At the r2SCAN level, a Zr substitutional on vanadium in B-O5V2 in C2/c, monoclinic (1 out of 8) shows a lattice parameter along the a axis of 12.18 Å, a cell length b of 4.679 Å, a unit-cell edge length c of 5.427 Å, an average distance from the dopant site to its 3 nearest neighbors of 2.016 Å and a relative change in volume per atom of 5.295 %.
At the r2SCAN level, a Na substitutional on Ca in CaGa2O4 in Fd-3m, cubic (1 out of 4) shows a lattice parameter along the a axis of 8.670 Å, an average distance from the dopant site to its 4 nearest neighbors of 2.164 Å and a relative change in volume per atom of -0.638 %.
According to r2SCAN, Pb3SeTe2 in C2/c has a lattice parameter along the a axis of 7.856 Å, a cell length b of 13.63 Å, a unit-cell edge length c of 7.861 Å, a mass per unit volume of 7.999 g/cm^3, an avg. NN distance rNN of 3.152 Å and a conventional-cell β of 109.5 °.
According to r2SCAN+D3(BJ), As substituting for S in SiSSe in P-1 (1 in 12) has a lattice parameter along the a axis of 6.169 Å, a cell length b of 6.738 Å, a unit-cell edge length c of 7.645 Å, an average distance from the dopant site to its 2 nearest neighbors of 2.352 Å and a relative change in volume per atom of 0.449 %.
At the r2SCAN level, Ag substituting for Ti in Ruddlesden-Popper Sr2TiO4 in I4/mmm (1 in 5) shows a lattice parameter along the a axis of 3.926 Å, a unit-cell edge length c of 12.52 Å, an average distance from the dopant site to its 6 nearest neighbors of 2.039 Å and a relative change in volume per atom of 1.408 %.
At the PBEsol level, CoPd3 in C2/m, monoclinic shows a lattice parameter along the a axis of 4.674 Å, a cell length b of 2.697 Å, a unit-cell edge length c of 8.823 Å, a mass per unit volume of 11.47 g/cm^3, an avg. NN distance rNN of 2.599 Å and an avg. distance from Pd to its 12 NNs of 2.703 Å.
At the r2SCAN level, MgLa3Al2 in P-3m1 shows a lattice parameter along the a axis of 5.461 Å, a unit-cell edge length c of 13.39 Å, a mass per unit volume of 4.755 g/cm^3, an avg. NN distance rNN of 3.285 Å and a minimum interatomic distance of 3.243 Å.
According to r2SCAN, a Pt substitutional on Si (site 4 of 5) in 15R-CSi (1 out of 35) has a lattice parameter along the a axis of 3.086 Å, a unit-cell edge length c of 37.95 Å, an average distance from the dopant site to its 4 nearest neighbors of 2.064 Å and a relative change in volume per atom of 0.982 %.
At the r2SCAN level, LaMg9Sc2 in C2/m, monoclinic shows a lattice parameter along the a axis of 10.30 Å, a cell length b of 5.950 Å and a unit-cell edge length c of 10.28 Å.
According to r2SCAN, Ga2Rh2Y in P4/nmm, tetragonal has a lattice parameter along the a axis of 4.236 Å, a unit-cell edge length c of 9.884 Å, a mass per unit volume of 8.132 g/cm^3, an avg. NN distance rNN of 2.587 Å and a minimum interatomic distance of 2.424 Å.
According to r2SCAN, Si2Ta2Ti in P4/mbm, tetragonal has a lattice parameter along the a axis of 6.626 Å and a unit-cell edge length c of 3.494 Å.
At the r2SCAN level, PdAuSnSb in P3m1 shows a lattice parameter along the a axis of 4.240 Å, a unit-cell edge length c of 5.592 Å, a mass per unit volume of 10.37 g/cm^3, an avg. NN distance rNN of 2.769 Å and a minimum interatomic distance of 2.762 Å.
At the r2SCAN level, a Ga substitutional on Ge in Al4Ge2Y3 in P31m, trigonal (1 out of 6) shows a lattice parameter along the a axis of 7.104 Å, a unit-cell edge length c of 4.185 Å, an average distance from the dopant site to its 9 nearest neighbors of 2.908 Å and a relative change in volume per atom of 0.253 %.
According to r2SCAN, Ni substituting for Cu in stannite Cu2CdSnSe4 in I-42m (1 in 8) has a lattice parameter along the a axis of 5.846 Å, a unit-cell edge length c of 11.47 Å, an average distance from the dopant site to its 4 nearest neighbors of 2.368 Å and a relative change in volume per atom of -0.239 %.
According to HSE06, Al2O3 in Cm, monoclinic has a lattice parameter along the a axis of 14.18 Å, a cell length b of 8.732 Å and a unit-cell edge length c of 11.23 Å.
According to r2SCAN, a Zn substitutional on Ag in AgCoRu6 in P4/mmm, tetragonal (1 out of 4) has a lattice parameter along the a axis of 3.765 Å, a unit-cell edge length c of 7.570 Å, an average distance from the dopant site to its 12 nearest neighbors of 2.688 Å and a relative change in volume per atom of -0.619 %.
According to r2SCAN, a Ge substitutional on Al (next to 6 Al, 2 Nb, 2 Ti and 2 W) in Al5NbTiW in P4/mmm, tetragonal (1 out of 20) has a lattice parameter along the a axis of 3.917 Å, a unit-cell edge length c of 8.227 Å, an average distance from the dopant site to its 12 nearest neighbors of 2.827 Å and a relative change in volume per atom of -0.084 %.
In the lab, BaCoO3 (BaNiO3 type, P63/mmc) shows a density of 6.1 g/cm³. According to r2SCAN, BaCoO3 in Cmcm has a lattice parameter along the a axis of 5.883 Å, a cell length b of 9.795 Å, a unit-cell edge length c of 5.228 Å, a mass per unit volume of 5.386 g/cm^3, an avg. NN distance rNN of 2.006 Å and a minimum interatomic distance of 1.792 Å.
At the r2SCAN level, TaCo8 in I4/mmm shows a lattice parameter along the a axis of 7.600 Å, a unit-cell edge length c of 3.552 Å, a mass per unit volume of 10.56 g/cm^3, an avg. NN distance rNN of 2.423 Å and a minimum interatomic distance of 2.403 Å.
At the PBEsol level, a Ru substitutional on Ir in Fe7Ir in P4/mmm, tetragonal (1 out of 4) shows a lattice parameter along the a axis of 4.024 Å, a unit-cell edge length c of 5.696 Å, an average distance from the dopant site to its 8 nearest neighbors of 2.478 Å and a relative change in volume per atom of -0.404 %.
According to r2SCAN, a Mn substitutional on Mg in Mg2Pt in I4/mcm, tetragonal (1 out of 16) has a lattice parameter along the a axis of 6.304 Å, a unit-cell edge length c of 5.628 Å, an average distance from the dopant site to its 4 nearest neighbors of 2.676 Å and a relative change in volume per atom of -0.679 %.
At the r2SCAN level, Al6Sr5 in P-6m2, hexagonal shows a lattice parameter along the a axis of 5.832 Å and a unit-cell edge length c of 10.81 Å.
According to r2SCAN, a Mn substitutional on Ti (6-fold site) in Ni4Si4Ti3 in C2/m, monoclinic (1 out of 9) has a lattice parameter along the a axis of 7.294 Å, a cell length b of 12.09 Å, a unit-cell edge length c of 3.707 Å, an average distance from the dopant site to its 6 nearest neighbors of 2.630 Å and a relative change in volume per atom of 0.069 %.
At the rVV10 level, MoNb2S8Sn in P3m1, trigonal shows a lattice parameter along the a axis of 3.406 Å and a unit-cell edge length c of 24.41 Å.
At the r2SCAN+D3(BJ) level, an As substitutional on S (site 3 of 5) in Hf3S5Te in P3m1, trigonal (1 out of 20) shows a lattice parameter along the a axis of 3.674 Å, a unit-cell edge length c of 18.06 Å, an average distance from the dopant site to its 3 nearest neighbors of 2.641 Å and a relative change in volume per atom of -0.791 %.
When H3NO6Sr2 (P-62m) is measured, a = 6.604, c = 3.558 Å (single crystal, single-crystal X-ray diffraction). At the HSE06 level, H3NO6Sr2 in P-62m, hexagonal shows a lattice parameter along the a axis of 6.637 Å and a unit-cell edge length c of 3.566 Å.
At the r2SCAN level, a Ni substitutional on Hf in cubic Hf3N4 (1 out of 12) shows a lattice parameter along the a axis of 6.702 Å, an average distance from the dopant site to its 8 nearest neighbors of 2.334 Å and a relative change in volume per atom of -0.220 %.
According to r2SCAN, In substituting for V (6-fold site) in V3B2 in P4/mbm (1 in 18) has a lattice parameter along the a axis of 5.740 Å, a unit-cell edge length c of 3.050 Å, an average distance from the dopant site to its 6 nearest neighbors of 2.409 Å and a relative change in volume per atom of 2.893 %.
According to PBEsol, a Ti substitutional on Mo (site 3 of 4) in Mo7Pt3W2 in Pm, monoclinic (1 out of 14) has a lattice parameter along the a axis of 5.594 Å, a cell length b of 3.887 Å, a unit-cell edge length c of 8.883 Å, an average distance from the dopant site to its 12 nearest neighbors of 2.797 Å and a relative change in volume per atom of 0.197 %.
Measurements on Ni3Se4 (C2/m) find a = 12.15 Å (powder, diffraction, on the paper's own axes) and a density of 6.88 g/cm³ (wilkmanite). At the r2SCAN level, wilkmanite (Ni3Se4) in C2/m, monoclinic shows a lattice parameter along the a axis of 12.05 Å, a cell length b of 3.625 Å, a unit-cell edge length c of 6.145 Å, a mass per unit volume of 7.033 g/cm^3, an avg. NN distance rNN of 2.411 Å and a conventional-cell β of 120.1 °.
At the r2SCAN level, Br substituting for S (next to 3 Cd and 1 Mg) in MgCdSSe in Pm (1 in 8) shows a lattice parameter along the a axis of 5.951 Å, a cell length b of 4.213 Å, a unit-cell edge length c of 8.420 Å, an average distance from the dopant site to its 4 nearest neighbors of 2.849 Å and a relative change in volume per atom of 2.762 %.
At the r2SCAN level, an Al substitutional on Ge (site 3 of 6) in Ge5Sn in P-4m2, tetragonal (1 out of 20) shows a lattice parameter along the a axis of 4.118 Å, a unit-cell edge length c of 17.57 Å, an average distance from the dopant site to its 4 nearest neighbors of 2.484 Å and a relative change in volume per atom of 0.254 %.